DFT results

CaCrSi$_{2}$O$_{6}$ [C2/c]
functional: HSE
calculated energy band gap: 3.09 eV

AgFeCr$_{4}$Se$_{8}$ [F$\bar{4}$3m]
functional: HSE
calculated energy band gap: 0.65 eV

CsOH·3H$_{2}$O [P2$_{1}$/c]
functional: HSE
calculated energy band gap: 6.51 eV

BaAgAs [P6$_{3}$/mmc]
functional: HSE
calculated energy band gap: 0.69 eV

silver bismuth sulfide (AgBiS$_{2}$) [I4$_{1}$/amd]
functional: HSE
calculated energy band gap: 0.83 eV
experiment: AgBiS2 (cubic distorted rocksalt, Fm-3m): optical gap 0.9 eV (bulk)

Rb$_{2}$Cd$_{3}$Sn$_{2}$S$_{8}$ [P$\bar{1}$]
functional: r2SCAN+rVV10
calculated energy band gap: 2.28 eV

RbInS$_{2}$ [I4/mcm]
functional: r2SCAN+rVV10
calculated energy band gap: 2.70 eV

BaGa2SiSe6 [P1]
functional: GW (G0W0 from r2SCAN)
calculated energy band gap: 3.56 eV
experiment: BaGa2SiSe6 (trigonal, R3): band gap 2.88 eV

C$_{15}$H$_{16}$N$_{4}$O$_{2}$ [Cc]
functional: HSE
calculated energy band gap: 4.58 eV

Fr2ThI6 [Fm-3m]
functional: HSE
calculated energy band gap: 3.87 eV

La$_{2}$GeS$_{5}$ [Pbam]
functional: HSE
calculated energy band gap: 0.00 eV

Sr$_{2}$Fe$_{2}$O$_{5}$ [Ima2]
functional: HSE
calculated energy band gap: 3.26 eV
experiment: Sr2Fe2O5 (Ima2): band gap 2.0 eV (film, optical transmission edge)

CaZrCl6 [C2/m]
functional: HSE
calculated energy band gap: 4.59 eV

Sc$_{5}$NiTe$_{2}$ [Pbam]
functional: r²SCAN
calculated energy band gap: 0.00 eV

Sr$_{2}$RhAs [Amm2]
functional: HSE
calculated energy band gap: 0.00 eV

Y$_{5}$AsP$_{4}$ [Immm]
functional: HSE
calculated energy band gap: 0.00 eV

Ag$_{3}$Sc$_{3}$HfTe$_{8}$ [R$\bar{3}$m]
functional: HSE
calculated energy band gap: 0.74 eV

NaBeGaCl4 [P21/m]
functional: HSE
calculated energy band gap: 5.14 eV

NaPdIO$_{6}$ [P312]
functional: HSE
calculated energy band gap: 3.34 eV

Ag$_{3}$CuCl$_{4}$ [I$\bar{4}$2m]
functional: HSE
calculated energy band gap: 1.93 eV

WMoSeS3 [P3m1]
functional: GW (G0W0 from r2SCAN)
calculated energy band gap: 1.24 eV

Cs$_{3}$PaNp$_{2}$S$_{6}$ [C2/m]
functional: HSE
calculated energy band gap: 0.00 eV

Ti$_{5}$CoSb$_{2}$ [I4/mcm]
functional: r²SCAN
calculated energy band gap: 0.00 eV

BaTaF7 [P21/m]
functional: r²SCAN
calculated energy band gap: 6.38 eV

potassium manganese chloride (KMnCl$_{3}$) [Pnma]
functional: r2SCAN+U
calculated energy band gap: 4.66 eV

Na$_{2}$Cu(SO$_{4}$)$_{2}$·6H$_{2}$O [P2$_{1}$/c]
functional: HSE
calculated energy band gap: 4.72 eV

cubic cesium tin chloride
functional: HSE
calculated energy band gap: 1.14 eV
experiment: band gap 2.83 eV (cubic perovskite, powder, 300 K, UV-visible diffuse reflectance)

germanium ditelluride (GeTe$_{2}$) [Ibam]
functional: HSE
calculated energy band gap: 0.00 eV
experiment: GeTe2 (phase not stated): optical gap 0.81 eV (film, annealed at 160 °C, partly crystallised, Tauc plot)

NiMn$_{2}$Te$_{4}$ [Fd$\bar{3}$m]
functional: HSE
calculated energy band gap: 0.00 eV

BaLaAuTeSe$_{2}$ [Cmcm]
functional: HSE
calculated energy band gap: 1.76 eV

ZrBr4 [P2/c]
functional: HSE
calculated energy band gap: 3.78 eV

CrRh$_{9}$Ir$_{2}$ [P4/mmm]
functional: r²SCAN
calculated energy band gap: 0.00 eV